AuBO2 in Cc was studied in r2SCAN (remark: doubtful: two programs disagree under PBEsol), where its V/N equals 14.4 Å³/atom.
Within MS-PBEl, Mg2CdZn2O5 in I-4m2 is found to have a conduction-band effective mass of 0.24 m_e.
SnPbS4 in P2_1/c was studied in HSE06, where its enthalpy of formation equals -0.24 eV/atom.
Ga3AlNSb3 in Cm was studied in MACE-MPA-0 (machine-learned potential), where its V/N equals 24.5 Å³/atom.
CsNaSn2O3 in C2 was studied in TM, where its conduction-band effective mass equals 0.71 m_e.
ScInS3 in P2_1/m (+0.75% uniaxial deformation along [010]) was studied in rVV10, where its minimum optical phonon frequency ω_min at the Γ point (imaginary modes negative) equals 28.35 cm-1.
K2BaMo2O8 in R-3m was studied in r²SCAN+D3(BJ)-ATM, where its conduction-band effective mass equals 2.60 m_e.
Within PBEsol, Ca2Rh3Co in R-3m is found to have a V/N of 16.6 Å³/atom.
Within HSE03, V2Si in I4/mcm is found to have a compression modulus of 206 GPa.
Sc2GaAl3N6 in P3m1 was studied in PBEsol, where its hole effective mass (harmonic mean over directions) equals 0.677 m_e, its arithmetic mean of the Voigt and Reuss shear moduli equals 158.9 GPa, its aggregate Young's modulus Y (VRH) equals 389.5 GPa, its elastic stiffness constant C11 equals 487.2 GPa and its elastic stiffness constant C12 equals 129.7 GPa.
CsKH2 in R3m was studied in r2SCAN (remark: without LO-TO splitting), where its highest-frequency Γ mode without LO–TO splitting equals 759 cm-1.
Within r²SCAN+rVV10, PtAl4Si in P4/mmm is found to have a density of states N(E) averaged over approximately E_F ± 0.2 eV of 0.244 states/eV per atom.
Within r²SCAN-L, Cd2LaZn3 in P6/mmm (in the Mg2LaZn3 lattice) is found to have a density of states N(E) averaged over approximately E_F ± 0.2 eV of 0.405 states/eV per atom.
Ni2CuAl in I4/mmm (-0.5% isotropic strain within the (001) plane) was studied in LDA, where its V/N equals 10.8 Å³/atom.
Pd2AuCu3 in P4/mmm was studied in HSE06, where its compression modulus equals 147 GPa.
TaRh2 in Cmcm (-1.2% isotropic strain within the (010) plane) was studied in HISS, where its V/N equals 14.6 Å³/atom.
Within PBEsol, Mg3ZnSi4As8 in P1 is found to have a v_L (polycrystal) of 5.199 km s⁻¹, a transverse acoustic velocity v_T in polycrystalline form of 2.773 km s⁻¹ and a Debye temperature (elastic) of 324.8 K.
SnGe4Se4Te in R3m was studied in LDA, where its enthalpy of formation equals -0.21 eV/atom.
Within SevenNet-0 (machine-learned potential), AgZn2BO4 in I-42m is found to have a V/N of 10.9 Å³/atom.
Zr3S4Te2 in P-3m1 (external pressure of 6 GPa) was studied in vdW-DF-cx, where its density of states N(E) averaged over approximately E_F ± 0.2 eV equals 0.268 states/eV per atom.
Ca3ZnAl3Ge2 in P-62m was studied in r2SCAN, where its phonon-limited basal-plane resistivity at 300 K equals 59.81 μΩ cm, its ρ_c (phonon-limited, 300 K) equals 52.83 μΩ cm, its e-ph coupling constant equals 0.609 and its electronic mean free path ℓ at 300 K equals 5.468 nm.
SrCr2C2 in I4/mmm (+0.5% biaxial strain in the (001) plane) was studied in HSE06, where its V/N equals 14.9 Å³/atom.
wolfram (W) in P6/mmm was studied in N12-SX, where its computed VBM–CBM gap equals 0.00 eV. When W (Im-3m) is measured, the band gap is 0 eV (a metal, no gap).
zinc silicon nitride (ZnSiN2) in P3m1 (uniaxial [11-20] strain of +1.5%, laterally clamped) was studied in HSE06, where its computed smallest direct gap equals 1.951 eV.
Nb2V2GeSi in P4mm was studied in optB86b-vdW, where its density of states N(E) averaged over approximately E_F ± 0.2 eV equals 0.535 states/eV per atom.
SrSeO4 in I41/amd was studied in PBEsol, where its enthalpy of formation equals -1.74 eV/atom. Experiment gives SrSeO4 (P21/c) a formation enthalpy of -1143 kJ/mol (298 K).
Within r²SCAN+D3(BJ), NaAs3 in R-3m (remark: doubtful: it includes the strain energy of another functional's geometry) is found to have an enthalpy of formation of 0.31 eV/atom.
Within G0W0+BSE, anatase-type tin(IV) oxide is found to have a BSE refractive index at 589 nm of 2.038. Measurements on SnO2 (P42/mnm) find a refractive index of 2 (mean index).
Within r²SCAN+D3(BJ), CsGaSe2 in C2/c is found to have a hole effective mass (harmonic mean over directions) of 1.542 m_e.
Nb2MoPd in P4/mmm was studied in r2SCAN (remark: without LO-TO splitting), where its highest-frequency Γ mode without LO–TO splitting equals 245 cm-1.
Pb2SnI6 in C2/m was studied in r²SCAN+rVV10, where its conduction-band effective mass equals 0.36 m_e.
CdRhF6 in R-3 was studied in HSE06, where its computed VBM–CBM gap equals 2.19 eV.